Simulation summary

GFN1-xTB (tight binding) run on AlGa₃In₃BN₈ (Cm) finished: average volume per atom = 13.4 Å³/atom
GFN1-xTB (tight binding) run on indium gallium aluminum phosphide (In₂GaAlP₄) (Pm) finished: average volume per atom = 23.9 Å³/atom
PBEsol run on In3GaAl2N6 (Cm) finished: average volume per atom = 13.1 Å³/atom
LDA run on GeSb₂STe₃ (R3m) finished: average volume per atom = 27.1 Å³/atom
PBEsol run on rock-salt SnTe (Fm3̄m) finished: average volume per atom = 30.9 Å³/atom [observed: volume = 31.11 Å³/atom (diffraction)]
PET-OMat-S (machine-learned potential) run on Ga3AlB2AsSb5 (Cm) finished: average volume per atom = 24.9 Å³/atom
MACE-MPA-0 (machine-learned potential) run on cobalt zinc telluride (CoZnTe₂) (R3m) finished: average volume per atom = 26.6 Å³/atom
PBE run on ordered Sc₀.₅In₀.₅N (P4/mmm) finished: average volume per atom = 12.4 Å³/atom
r2SCAN run on CsGeBr₂Cl (Cm) finished: average volume per atom = 35.0 Å³/atom
SevenNet-0 (machine-learned potential) run on GdYIn2O6 (Cm) finished: average volume per atom = 14.8 Å³/atom
PET-OMat-S+D3(BJ) (machine-learned potential) run on Ti₂Ag₄KCs₃Te₈ (Amm2) finished: average volume per atom = 33.7 Å³/atom
PBEsol run on Cs2CdSeSO6 (R3m) finished: average volume per atom = 17.9 Å³/atom